Simulation summary

AgBiF₄ (Cmmm) was studied in PBE, where its me* equals 0.79 m₀. Within PBE, FeMnNi₂ (Pmmm) is found to have a density of electronic states g(E) within roughly 0.4 eV on either side of the Fermi level of 0.823 states/eV per atom and a maximum site-projected spin moment of 3.433 μB. A 2D form of AsINi₂ was studied in PBEsol (remark: doubtful), where its WF equals 5.2 eV. Within PBE0@PBE, OZn (-0.5% [11-20] uniaxial strain) is found to have a theoretical band gap of 3.3 eV. In the lab, unstrained OZn (hexagonal, P63mc) shows a band gap of 3.3 eV. CuTi (C2/m) was studied in PBE, where its volume equals 15 Å^3/atom. In experiments on CuTi (P4/mmm), the volume is 14.08 Å³/atom (diffraction). AlH₄Tl (I4/mcm) was studied in HSE06, where its theoretical band gap equals 0.6 eV. Within B3LYP, high cristobalite (O₂Si) is found to have a theoretical smallest valence-to-conduction band gap at the same k-point of 7.336 eV. Experiment gives O2Si (P42/mnm) an optical gap of 8.75 eV (single crystal, 290 K, optical absorption threshold). Er (Fm-3m) (-0.8% uniaxial strain along [001]) was studied in MACE-MPA-0 (machine-learned potential), where its strain energy per atom equals 0.276 meV atom⁻¹ and its uniaxial stress (+ tensile, − compressive) equals -0.364 GPa.